Crystal & Symmetry & Theory & Cell volume per atom [Å3/atom] & lab value \\
\hline
AgCu$_2$AlIn$_3$ & Amm2 & PET-OMat-S (machine-learned potential) & 19.3 & - \\
molybdenum phosphide & Pnma & MACE-MPA-0 (machine-learned potential) & 14.4 & MoP (P-6m2): volume = 14.35 Å³/atom (diffraction) \\
In$_3$Ga$_2$AlP$_4$Sb$_2$ & Cm & PET-MAD-S 1.6 (machine-learned potential) & 25.8 & - \\
Nb5W4Mo & P4/mmm & DFT (PBEsol) & 16.5 & - \\
MgAg$_2$TeSe$_4$ & Imma & PET-OMat-S (machine-learned potential) & 22.8 & - \\
Ti$_3$RhIr$_8$ & P2/m & HSE12s & 14.0 & - \\
ordered Sc$_2$Te$_{0.25}$Se$_{0.75}$ & Amm2 & r2SCAN meta-GGA & 20.3 & - \\
β-nickel monoaluminide & - & HSE03 & 11.8 & volume = 11.96 Å³/atom (diffraction) \\